1. LiPdAl2 (space group Fm-3m): rSCAN volume per atom 13.9 Å³ per atom [lab value: volume 13.81 Å³/atom (diffraction)]
2. zinc-blende cuprous chloride (space group F-43m), starting from the R3m structure: PBEsol+D3(BJ) calculated smallest direct gap 1.059 eV [lab value: band gap 3.35 eV]
3. Mg2CdZn3O6 (space group P3m1), (11-20)-plane biaxial strain: +1.2%: DFT-PBEsol hole effective mass (harmonic mean over directions) 1.131 mₑ, E(ε) − E(0) 2.674 meV per atom, average in-plane normal stress (+ tensile, − compressive) 3.511 GPa
4. NiSBr, sheet, +3% uniaxial strain along the shortest lattice vector: DFT (LDA) in-plane lateral strain -0.909 %